hafnium germanate (Cmmm, No. 65)
functional: DFT-PBE
cell volume per atom: 11.4 Å^3/atom
measured: HfGeO4 (I41/a): volume 10.34 Å³/atom (diffraction)

V3S2 (R32, No. 155)
functional: DFT-PBE
cell volume per atom: 14.4 Å^3/atom

BaFCl (F-43m), at 2 GPa
functional: DFT (LDA)
cell volume per atom: 24.5 Å^3/atom
measured: BaFCl (P4/nmm) at ambient pressure: volume 23.25 Å³/atom (diffraction)

TaNbCN (P4/mmm, No. 123), -1.2% equibiaxial strain in (001)
functional: MACE-MPA-0 (machine-learned potential)
cell volume per atom: 10.9 Å^3/atom